| crystal | symmetry | case | method | remark | result | measured |
|---|---|---|---|---|---|---|
| PdCaF6 | Fm-3m, cubic | - | r²SCAN+D3(BJ) | - | atomic volume 17.6 Å³/atom | PdCaF6 (R-3): volume = 14.18 Å³/atom (diffraction) |
| VW3CN3 | Amm2 | - | r²SCAN | - | electrical resistivity at 300 K 20.8 uOhm cm | - |
| ZrBe | Cmcm, orthorhombic | - | SCAN | - | atomic volume 16.1 Å³/atom | - |
| DyNaS2 | R-3m, rhombohedral | under biaxial strain of -1% in the (11-20) plane | MACE-MPA-0 (machine-learned potential) | - | energy relative to the unstrained structure 1.295 meV/atom; half-trace of the in-plane stress tensor (compression negative) -0.905 GPa | - |
| Ca2BaS3 | Immm, orthorhombic | - | GW (G₀W₀@r²SCAN) | - | theoretical energy band gap 4.03 eV | - |
| cadmium diphosphide | I4122, tetragonal | - | PET-MAD-S 1.6 (machine-learned potential) | - | formation energy per atom -0.17 eV per atom | - |
| MnGa | P213 | - | AM05 | - | total magnetic moment per atom 1.42 μ_B/atom | - |
| HfTi2N3 | Immm, orthorhombic | - | MS-B86bl | - | formation energy per atom -1.63 eV per atom | - |
| AuLa2LiO2Se2 | P-4m2, tetragonal | - | GGA-PBEsol | - | theoretical minimum direct band gap 1.218 eV | - |
| CdSiF6 | R-3, rhombohedral | - | GGA-PBEsol | without LO-TO splitting | highest optical phonon frequency at Γ 688 cm^-1 | - |
| ZnZr4Sc | Cmmm, orthorhombic | at the lattice parameters of ScZr4Mg | r²SCAN | - | electronic density of states near the Fermi level (within about 0.2 eV) 1.109 states/eV per atom | - |
| IrRu3Sc2 | R-3m, rhombohedral | - | optB86b-vdW | - | electronic density of states near the Fermi level (within about 0.4 eV) 0.986 states/eV per atom | - |
| In4NP2Bi | P3m1, trigonal | - | DFT-LDA | - | formation energy per atom 0.07 eV per atom | - |
| MgCuCaSi2 | I-4m2, tetragonal | - | r²SCAN | - | volumetric mass density 3.327 g/cm^3; average nearest-neighbor distance 2.589 Å; cell parameter a 4.135 Å; cell length c 10.75 Å; mean Cu-site bond distance (CN = 8) 2.745 Å | - |
| Zn4Sr | I4/mmm, tetragonal | - | r²SCAN | - | c-axis resistivity–mean free path product 12.37 10⁻¹⁶ Ω m² | - |
| Zr3O | R-3c, rhombohedral | - | MACE-MPA-0 (machine-learned potential) | - | atomic volume 18.5 Å³/atom | volume = 17.83 Å³/atom (diffraction) |